| compound | symmetry | case | functional | remark | result | experiment |
|---|---|---|---|---|---|---|
| La4SnAsS2 | P2/m | Pb substituting for As, 1 in 4 | HSE06 hybrid DFT | - | substitution energy 2.5 eV | - |
| GaAuHf<sub>4</sub>N<sub>2</sub> | No. 187 | - | r2SCAN meta-GGA | - | lattice constant a 3.231 Å; lattice constant c 13.82 Å; density 13.40 g/cm³; mean distance to the nearest neighbour 2.404 Å; shortest distance between two atoms 2.236 Å | - |
| NbSc<sub>2</sub>LiN<sub>4</sub> | No. 42 | O replacing N (next to 1 Li, 1 Nb and 4 Sc), substituted fraction x = 1/16 | r2SCAN+D3(BJ) | - | substitution energy -2.7 eV | - |
| TiVSn | I4/mmm | (001) surface, 14.3 Å film | r2SCAN meta-GGA | - | work function 4.1 eV | - |
| Ni<sub>2</sub>Si | No. 139 | - | optB88-vdW | - | volume 13 Å³ per atom | Ni2Si (P63/mmc): volume = 10.51 Å³/atom (diffraction) |
| Bi<sub>2</sub>Ba<sub>4</sub>O | No. 107 | (100) facet, film thickness 13.0 Å | PBEsol+D3(BJ) | doubtful | work function 1.7 eV | - |
| Ba<sub>2</sub>OFAt | No. 12 | neutral missing F atom, supercell size: 30 atoms | r2SCAN meta-GGA | - | net spin moment of the cell 1.001 μB; largest spin moment on one atom 0.034 μB | - |
| Pd<sub>5</sub>ZrSc<sub>4</sub> | No. 123 | (101) facet, film thickness 9.5 Å | HSE06 hybrid DFT | - | density of states within about 0.2 eV of the Fermi level 0.549 states/eV per atom | - |
| Pt<sub>2</sub>ScY | No. 225 | Hf replacing Sc, substituted fraction x = 1/8 | DFT-LDA | - | density of states within about 0.4 eV of the Fermi level 0.645 states/eV per atom | - |
| CuAg<sub>9</sub> | No. 123 | - | DFT (PBEsol) | - | density of states within about 0.2 eV of the Fermi level 0.278 states/eV per atom | - |
| Al<sub>7</sub>Mg<sub>4</sub>Ge | No. 5 | near configuration | PET-OMat-S (machine-learned potential) | - | interaction energy of the pair (negative for attraction) 0.008 eV | - |
| Al<sub>2</sub>Cu<sub>2</sub>Pd<sub>2</sub>TiHf | No. 115 | - | SCAN+rVV10 | - | volume 15 Å³ per atom | - |
| Ga<sub>6</sub>PdPtBa<sub>2</sub> | No. 166 | neutral missing Pd atom, 40 atoms per supercell, pure elements as reference | rev-vdW-DF2 | doubtful: it includes the strain energy of another functional's geometry | defect formation energy 1.0 eV | - |
| Y<sub>3</sub>AsS<sub>2</sub> | No. 164 | - | DFT-LDA | doubtful: it includes the strain energy of another functional's geometry | energy of formation -2.1 eV per atom | - |
| PdAu3In | C2/c | Hg substituting for In, 1 in 6 | HSE06 hybrid DFT | - | density of states within about 0.4 eV of the Fermi level 0.236 states/eV per atom | - |
| AlRh<sub>2</sub>Mo | No. 123 | neutral O in an interstitial position, supercell size: 32 atoms | rSCAN | - | density of states within about 0.4 eV of the Fermi level 0.434 states/eV per atom | - |